Calculated properties

crystal, symmetry, case, experimental value, theory, result
Sr₂ZnNSb, #11, "Cd_Zn center, sublattice concentration 1/8", -, r²SCAN, unit-cell edge length a 7.145 Å; b lattice parameter 4.212 Å; cell length c 8.843 Å; mean dopant–nearest-neighbour distance 2.126 Å; change in average atomic volume 0.964 %
GaAl₅N₅P, #146, "C_N center (site 2 of 3), sublattice concentration 1/10", -, r²SCAN, "unit-cell edge length a 5.622 Å; cell length c 15.86 Å; ⟨dNN⟩ (dopant site, 4-fold coordination) 1.957 Å; change in average atomic volume 1.131 %"
cubic antiperovskite Ca₃SnO, -, -, a = 4.834 Å (diffraction), r²SCAN, unit-cell edge length a 4.817 Å
wolframite-type GaTaO4, P2/c, "Br substituting for O (next to 2 Ga and 1 Ta), 1 in 16", -, r²SCAN, "unit-cell edge length a 4.748 Å; b lattice parameter 5.897 Å; cell length c 5.049 Å; ⟨dNN⟩ (dopant site, 3-fold coordination) 2.472 Å; change in average atomic volume 10.22 %"
Pt-In compound Pt₂In₃, #164, "Ag_Pt center, doped with 5.56% silver", -, r²SCAN, "unit-cell edge length a 4.586 Å; cell length c 5.554 Å; ⟨dNN⟩ (dopant site, 11-fold coordination) 2.940 Å; change in average atomic volume 0.592 %"
mitrofanovite Pt₃Te₄, #166, "Se_Te center (site 2 of 2), sublattice concentration 1/16", -, r2SCAN+D3(BJ), "unit-cell edge length a 3.977 Å; cell length c 35.84 Å; ⟨dNN⟩ (dopant site, 3-fold coordination) 2.583 Å; change in average atomic volume -0.883 %"
FeNiSe₄ (iron nickel selenide), #14, -, -, GGA-PBEsol, "unit-cell edge length a 5.756 Å; b lattice parameter 5.782 Å; cell length c 5.764 Å; volumetric mass density 7.451 g/cm3; average nearest-neighbor distance 2.354 Å; ∠(a, c) of the conventional cell 90.42 °"
Hg₄S₂SeTe, #121, -, -, GGA-PBEsol, unit-cell edge length a 6.108 Å; cell length c 12.23 Å
Zn₂HfO₄ (zinc hafnium oxide), #74, "Cd_Zn center (4-fold site), sublattice concentration 1/8", -, r²SCAN, "unit-cell edge length a 6.030 Å; b lattice parameter 6.304 Å; cell length c 8.859 Å; ⟨dNN⟩ (dopant site, 4-fold coordination) 2.161 Å; change in average atomic volume 2.653 %"
ScAuCuGa, F-43m, -, -, r²SCAN, unit-cell edge length a 6.367 Å; volumetric mass density 9.654 g/cm3; average nearest-neighbor distance 2.757 Å; closest atom–atom distance 2.757 Å
Al4CO4, Cmc21, "Br substituting for C, 1 in 6", -, HSE, "unit-cell edge length a 5.649 Å; b lattice parameter 8.734 Å; cell length c 9.384 Å; ⟨dNN⟩ (dopant site, 4-fold coordination) 2.632 Å; change in average atomic volume 3.780 %"
elpasolite K₂LiAlH₆, -, -, -, r²SCAN, unit-cell edge length a 7.763 Å